TiBiRu2O6 (R3) / vdW-DF-cx / DOS within ~0.2 eV of EF: 0.540 states/eV per atom / degree of spin polarisation around EF: -54.34 % / highest spin magnetic moment among all atomic sites: 0.453 μ_B
Ti3Nb2N5 (R-3m), +1.6% (10-10) biaxial strain, out-of-plane dimension fixed / DFT-PBEsol / DOS within ~0.2 eV of EF: 0.428 states/eV per atom / strain energy: 11.18 meV per atom / average in-plane stress (tensile positive): 10.97 GPa
NbTa3Si4 (Pmm2) / DFT-PBE / DOS within ~0.2 eV of EF: 0.352 states/eV per atom
Hf2RuNiSi2 (R-3m), external pressure of 6 GPa / DFT (r2SCAN) / DOS within ~0.2 eV of EF: 0.223 states/eV per atom
HfTi4N5 (R-3m), -0.75% strain applied along the [11-20] axis / DFT-PBE / DOS within ~0.2 eV of EF: 0.417 states/eV per atom / strain energy: 0.754 meV per atom / tension-positive uniaxial stress: -3.151 GPa
Bh-ordered CoPt, external pressure of 6 GPa / DFT-PBEsol / DOS within ~0.2 eV of EF: 0.966 states/eV per atom / ⟨vF⟩: 3.736 10⁵ m/s / degree of spin polarisation around EF: -63.35 % / highest spin magnetic moment among all atomic sites: 1.869 μ_B [measured: CoPt (P4/mmm): ordered moment 1.7 μB (for Co, on a powder)]
HfTiN2 (P4/mmm), under +3.6% shear between [100] and [001] / AM05 / DOS within ~0.2 eV of EF: 0.388 states/eV per atom / ⟨vF⟩: 7.668 10⁵ m/s / strain energy: 5.973 meV per atom / τ: 5.089 GPa
RuIrO4 (Cmmm) / vdW-DF2 / DOS within ~0.2 eV of EF: 0.520 states/eV per atom
Fe3Ir3AsP2 (Pm) / DFT-PBE / DOS within ~0.2 eV of EF: 0.455 states/eV per atom / degree of spin polarisation around EF: -66.29 % / highest spin magnetic moment among all atomic sites: 2.471 μ_B
NbAl (Cmmm) / DFT-PBEsol / DOS within ~0.2 eV of EF: 0.450 states/eV per atom / ⟨vF⟩: 5.406 10⁵ m/s / Hill-averaged shear modulus GH: 74.72 GPa / Young's modulus (Voigt–Reuss–Hill average): 193.1 GPa / Poisson's ratio (Hill): 0.292 / aggregate compressional wave velocity VP: 6.473 km/s
Pd3Co3Si2 (Pmmm) / BLYP / DOS within ~0.2 eV of EF: 0.935 states/eV per atom / degree of spin polarisation around EF: -81.33 % / highest spin magnetic moment among all atomic sites: 1.621 μ_B
PbSnSe2Te, sheet / DFT (LDA) (remark: doubtful: the average over energy may be far from the value at the Fermi level itself, and can even change the other way) / DOS within ~0.2 eV of EF: 0.459 states/eV per atom
Ca7La (P-6m2) / WC / DOS within ~0.2 eV of EF: 1.577 states/eV per atom
Zr2NbN3 (I4/mmm), +0.5% uniaxial strain along [001] / vdW-DF2 / DOS within ~0.2 eV of EF: 0.411 states/eV per atom
Pt2AgCu5 (Cmmm), +1.5% (010) biaxial strain, out-of-plane dimension fixed / DFT (LDA) (remark: doubtful) / DOS within ~0.2 eV of EF: 0.382 states/eV per atom
Y2AuAgSb4 (P-4m2) / revPBE / DOS within ~0.2 eV of EF: 0.318 states/eV per atom
CrMoC (P3m1) / MS2 / DOS within ~0.2 eV of EF: 0.631 states/eV per atom / ⟨vF⟩: 4.337 10⁵ m/s
AuGaSeTe (R3m) / DFT-PBEsol / DOS within ~0.2 eV of EF: 0.189 states/eV per atom / ⟨vF⟩: 4.073 10⁵ m/s
Cs2AuMnCl6 (P-3m1) / DFT-PBEsol / DOS within ~0.2 eV of EF: 0.605 states/eV per atom / degree of spin polarisation around EF: 58.20 % / highest spin magnetic moment among all atomic sites: 4.244 μ_B
Hf2TiNiSi4 (Pm), +3.6% shear strain between [100] and [010] / DFT-PBEsol / DOS within ~0.2 eV of EF: 0.534 states/eV per atom / strain energy: 5.012 meV per atom / τ: 2.887 GPa
WCrGe2Si2 (Amm2), biaxially strained by +3% in the (001) plane / DFT-PBEsol (remark: doubtful) / DOS within ~0.2 eV of EF: 0.191 states/eV per atom
HfNbCSi (R3m) / optB88-vdW / DOS within ~0.2 eV of EF: 0.734 states/eV per atom / ⟨vF⟩: 3.248 10⁵ m/s
CaPd2P2 (I4/mmm) / DFT (LDA) / DOS within ~0.2 eV of EF: 0.381 states/eV per atom
Pt6GaSb (P4/mmm) / r2SCAN+rVV10 / DOS within ~0.2 eV of EF: 0.379 states/eV per atom
PbHgTe2 (R-3m), external pressure of 4 GPa / WC / DOS within ~0.2 eV of EF: 0.349 states/eV per atom / ⟨vF⟩: 7.414 10⁵ m/s
TaCr3Si4 (R3), +2% strain applied along the [0001] axis / DFT-PBE / DOS within ~0.2 eV of EF: 0.890 states/eV per atom
Mo2Ni (Fm-3m) / DFT-PBEsol / DOS within ~0.2 eV of EF: 1.337 states/eV per atom
RhPtAl2 (P4/mmm) / DFT-PBE / DOS within ~0.2 eV of EF: 0.399 states/eV per atom / ⟨vF⟩: 5.921 10⁵ m/s
WC (P-6m2), using the NbC cell parameters / WC / DOS within ~0.2 eV of EF: 0.177 states/eV per atom / ⟨vF⟩: 4.651 10⁵ m/s
TaSi4C5 (P3m1), biaxially strained by +0.75% in the (0001) plane / DFT (r2SCAN) / DOS within ~0.2 eV of EF: 0.246 states/eV per atom / strain energy: 2.009 meV per atom / average in-plane stress (tensile positive): 3.970 GPa
Ba3Zr3In2C2 (P-4m2) / rev-vdW-DF2 / DOS within ~0.2 eV of EF: 0.579 states/eV per atom
Cd7Sb (P4/mmm) / DFT-PBEsol (remark: doubtful) / DOS within ~0.2 eV of EF: 0.409 states/eV per atom